Comparing methods with experiment: lattice constant a

chalcopyrite-type AgFeS2. Calculations give 5.654 Å with r²SCAN. Experiment gives 5.66 Å (chalcopyrite, 298 K) and 5.437 Å (diffraction).

GdBi2O4Br (P4/mmm). Calculations give 3.94 Å with GGA-PBE. Measurements give 3.896 Å (diffraction).

Nb3Te4 (P63/m). Calculations give 10.8 Å with r²SCAN, 10.79 Å with GGA-PBE and 10.66 Å with GGA-PBEsol. Measurements give 10.671 Å (X-ray powder diffraction).

LiV2O4 spinel. Calculations give 8.148 Å with GGA-PBEsol and 8.22 Å with r²SCAN. Measurements give 8.24 Å (cubic spinel, diffraction) and 8.22 Å (spinel).

ThGeS (I4/mmm). Calculations give 3.92 Å with GGA-PBEsol. In the lab it is 3.941 Å (diffraction).

GdPt2Si2 (P4/nmm). Calculations give 4.235 Å with PBE+U and 4.171 Å with GGA-PBEsol. Measurements give 4.183 Å (diffraction).

HfOs2 (P63/mmc). Calculations give 5.209 Å with GGA-PBE and 5.173 Å with r²SCAN. Experiment gives 5.184 Å (C14), 5.2 Å (MgZn2 type (C14)) and 5.189 Å (polycrystal, powder X-ray diffraction).

rhombohedral perovskite BiAlO3. Calculations give 5.365 Å with HSE, 5.363 Å with GGA-PBEsol and 5.369 Å with r²SCAN. In the lab it is 5.375 Å (trigonal) and 5.375 Å (powder).

G-phase Ta6Co16Ge7. Calculations give 11.36 Å with GGA-PBE. Experiment gives 11.42 Å (Mg6Cu16Si7 type).

ErBi2O4Cl (P4/mmm). Calculations give 3.829 Å with GGA-PBEsol. Measurements give 3.841 Å (diffraction).

ZrNBr (R-3m). Calculations give 3.64 Å with r2SCAN+D3(BJ) and 3.635 Å with PBE+D3(BJ). Measurements give 3.64 Å (single crystal, single-crystal X-ray diffraction).

SNF (P-421c). Calculations give 9.09 Å with r2SCAN+D3(BJ). In the lab it is 9.193 Å (single crystal, X-ray diffraction).

BaAl2Te4 (P4/nbm). Calculations give 8.627 Å with HSE and 8.652 Å with r²SCAN. In the lab it is 8.516 Å (diffraction).

NbIrSn (F-43m). Calculations give 6.204 Å with r²SCAN. In the lab it is 6.178 Å.

half-Heusler ErNiSb (F-43m). Calculations give 6.257 Å with GGA-PBEsol and 6.197 Å with DFT-LDA. Measurements give 6.267 Å (polycrystal, powder X-ray diffraction), 6.247 Å (half-Heusler, MgAgAs type) and 6.271 Å (diffraction).

NpSb (Fm-3m). Calculations give 6.118 Å with GGA-PBEsol. In the lab it is 6.254 Å (diffraction) and 6.252 Å (NaCl type).